DFT results

According to r²SCAN+rVV10, cubic ThSb (thorium monoantimonide) (Fm-3m) has a formation energy of -1.09 eV/atom.

According to r²SCAN, rhombohedral ScMo(BO3)2 (R-3) has a formation energy of -2.72 eV/atom.

According to r²SCAN, InRuO4 (P21/c) has a formation energy of -1.37 eV/atom.

At the r²SCAN level, Mn3PtGa2 (P-6m2) shows a formation energy of -0.39 eV/atom.

According to r²SCAN+rVV10, trigonal HfTe5 (hafnium pentatelluride) (P-3m1) (spin-unpolarized) has a formation energy of -0.43 eV/atom.

According to r²SCAN, monoclinic La3MoO6 (C2) has a formation energy of -3.22 eV/atom.

At the r²SCAN level, tetragonal Sr2YSnN3 (P42/mcm) shows a formation energy of -0.94 eV/atom.

At the r²SCAN+rVV10 level, Hf2GeO5 (Pnma) (no spin) shows a formation energy of -3.12 eV/atom.

At the r²SCAN level, hexagonal Y2Sc4Rh3B6 (P6/mmm) shows a formation energy of -0.81 eV/atom.

According to r²SCAN, monoclinic Co6BeSi12 (Cm) has a formation energy of -0.30 eV/atom.

According to r²SCAN, cubic RbBaLuTeO6 (F-43m) has a formation energy of -2.50 eV/atom.

At the r²SCAN+rVV10 level, orthorhombic Pt2TiSiS6 (Cmc21) shows a formation energy of -0.84 eV/atom.

At the r²SCAN+U+rVV10 level, NiNb2F12 (R-3) shows a formation energy of -3.15 eV/atom.

At the r²SCAN+rVV10 level, Mg2SnS4 (I-4) shows a formation energy of -1.10 eV/atom.

According to r²SCAN+rVV10, AgPtSe2 (P2/m) has a formation energy of -0.28 eV/atom.

At the HSE level, orthorhombic CuHfMoS4 (Imma) shows a formation energy of -1.11 eV/atom.

At the r²SCAN level, Ta6Co6Si (Cm) shows a formation energy of -0.25 eV/atom.

According to r²SCAN, tetragonal MgIr2Zn5 (I4mm) has a formation energy of -0.29 eV/atom.

At the r²SCAN level, tetragonal La4Co3RhGe4 (P-42m) shows a formation energy of -0.68 eV/atom.

According to r²SCAN, cubic strontium ferrate(IV) has a formation energy of -2.28 eV/atom.

According to HSE, Ag3VO4 (P21/m) has a formation energy of -1.14 eV/atom.

At the r²SCAN+U level, orthorhombic LiCoO2 (LCO) (Pna21) shows a formation energy of -1.55 eV/atom. When LiCoO2 (R-3m) is measured, the formation enthalpy is -679.6 kJ/mol, or -1.761 eV/atom (powder, 300 K).

According to r²SCAN, monoclinic NiPd6InTe (C2/m) has a formation energy of -0.32 eV/atom.

At the r²SCAN level, tetragonal BaSrZr2O6 (I-42m) shows a formation energy of -3.58 eV/atom.